orthorhombic Cs₂SO₄ by r²SCAN+D4 -> V/N 20.0 Å^3/atom; vs measured: volume = 20.00 Å³/atom (diffraction)